According to r2SCAN meta-GGA, D024 TiPt3 [P63/mmc, hexagonal] (+1% biaxial strain in the (10-10) plane) has a lattice constant a of 5.536 Å, a lattice constant c of 9.138 Å, a density of 17.18 g/cm³, a mean distance to the nearest neighbour of 2.766 Å, a shortest distance from Ti to its first shell of neighbours of 2.768 Å and a longest distance from Ti to its first shell of neighbours of 2.806 Å. In experiments on unstrained TiPt3 (D0_24, P63/mmc), a = 5.52, c = 9.019 Å.
At the r2SCAN+D3(BJ) level, C9H5F3MoO3 [P1, triclinic] shows a volume of 12 Å³/atom. In the lab, it shows a volume of 12.06 Å³/atom (123 K, diffraction).
At the DFT-LDA level, C10H22Cl4Se2Sn [C2/c, monoclinic] (at 0.5 GPa) shows a calculated band gap of 2.8 eV.
According to r2SCAN meta-GGA, YPt2Sn2 [I4/mmm, tetragonal] has a density of 10.66 g/cm³, a mean distance to the nearest neighbour of 2.796 Å, a lattice constant a of 4.623 Å, a lattice constant c of 10.44 Å and a mean distance from the Pt site to its 4 nearest neighbours of 2.624 Å.
According to HSE06+BSE, BiNbO4 [C2/c, monoclinic] has a refractive index at 589 nm with excitons of 2.629.
At the GGA-PBEsol level, Cd5HgS3TeSe2 [Cm, monoclinic] (-2.4% biaxial strain in the (001) plane, other dimensions held) shows a calculated smallest direct gap of 0.191 eV.
At the r2SCAN meta-GGA level, CoCu2 [P-3m1, trigonal] shows a calculated band gap of 0.0 eV.
According to r2SCAN meta-GGA, MgZn4Se4Te [R3m, rhombohedral] has an energy of formation of -0.8 eV/atom.
According to PET-OMat-S (machine-learned potential), Sc3PtZn2 [P-3m1] has a shear modulus (Hill average) of 39.19 GPa, a Young's modulus (Hill average) of 103.1 GPa, an elastic constant C11 of 159.8 GPa, an elastic constant C12 of 70.48 GPa, an elastic constant C13 of 50.39 GPa and an elastic constant C33 of 175.3 GPa.
At the r2SCAN meta-GGA level, Rb2CoF6 [Fm-3m, cubic] (-2.4% uniaxial strain along [001]) shows a volume of 17 Å³/atom. Experimentally, unstrained Rb2CoF6 (Fm-3m) has a volume of 16.82 Å³/atom (diffraction).
According to r2SCAN+rVV10, ScSb3Se4Te2 [Cm, monoclinic] (-3% uniaxial strain along [010]) has a hole mass (harmonic mean over directions) of 0.588 m_e.
At the rev-vdW-DF2 level, TaSn3Se6Te2 [P-6m2, hexagonal] shows an energy of formation of -0.2 eV/atom.
At the DFT-LDA level, hexagonal diamond Si [P63/mmc] (remark: without LO-TO splitting) shows a top optical phonon of 516 cm-1. Experiment gives Si (P63/mmc) a highest zone-centre phonon of 516 cm⁻¹ (4-layer polytype, powder, Raman at room temperature).
At the r2SCAN meta-GGA level, Ca3Ag4In2 [C2/m, monoclinic] shows a lattice constant a of 11.29 Å, a lattice constant b of 4.771 Å, a lattice constant c of 9.087 Å, a density of 5.860 g/cm³, a mean distance to the nearest neighbour of 2.921 Å and a β of the conventional cell of 115.2 °.
At the DFT-LDA level, CrHfCN [R3m, rhombohedral] (remark: not the ground state) shows a net moment of 0.5 μB/atom.
At the MACE-MPA-0+D3(BJ) (machine-learned potential) level, InGa3Al4Se8 [P3m1, trigonal] shows a lowest optical phonon at the zone centre (negative if imaginary) of 15.21 cm⁻¹.
According to MS-PBEl, TiW2Ga3 [Cmmm] has a density of states within about 0.2 eV of the Fermi level of 0.552 states/eV per atom.
According to GGA-PBEsol, ScBiO4 [Cmmm] (remark: doubtful: two programs disagree under PBEsol) has an onset of strong absorption (10 per μm) of 2.160 eV and an extinction coefficient at 193 nm of 1.477.
At the GGA-PBEsol level, Fe2Mn3Pt [P-3m1, trigonal] (-2.4% biaxial strain in the (0001) plane) shows a strain normal to the (0001) plane of 1.684 %.
According to GGA-PBEsol, Cs2TaOCl5 [I4mm] has a mean electron mass of 1.49 m_e.
According to B3LYP, BaAgPO4 [I-4, tetragonal] has a median energy of the optical transitions of 13.02 eV.
At the GGA-PBEsol level, B7N2P5 [I-4m2, tetragonal] (remark: doubtful) shows an extinction coefficient at 589 nm of 0.117.
At the MACE-MPA-0+D3(BJ) (machine-learned potential) level, BaPbTi2O6 [Pmm2, orthorhombic] shows a volume of 13 Å³/atom.
At the r2SCAN meta-GGA level, orthorhombic NiGe [Pnma, orthorhombic] shows a longest distance from Ni to its first shell of neighbours of 2.815 Å.
At the PET-OMat-S (machine-learned potential) level, FeCo2Pt4Ni [P2/m, monoclinic] shows a volume of 13 Å³/atom.
At the r2SCAN meta-GGA level, Cs2MgSi [Cmcm, orthorhombic] shows a transverse speed of sound in a polycrystal of 1.330 km/s and an elastic Debye temperature of 127.0 K.
At the GFN1-xTB (tight binding) level, WMoSSe3 [P21/m, monoclinic] (at 1 GPa) (remark: doubtful: it relaxed to a cell whose proportions differ from the given one's by over 8%) shows a mean electron mass of 0.75 m_e.
At the vdW-DF-cx level, In3GaTeS3 [Pm] shows a calculated smallest direct gap of 1.270 eV.
At the DFT-LDA level, Rb2TlScCl6 [P4/mmm, tetragonal] shows a density of states within about 0.2 eV of the Fermi level of 0.155 states/eV per atom.
According to HSE06@PBE, HfZrO4 [Pc, monoclinic] has a calculated band gap of 5.9 eV.
At the GGA-PBEsol level, CaNi2AlIn [I-4m2] shows a volume of 18 Å³/atom.
At the r2SCAN meta-GGA level, SrTiPb2O6 [F-43m, cubic] shows a volume of 14 Å³/atom.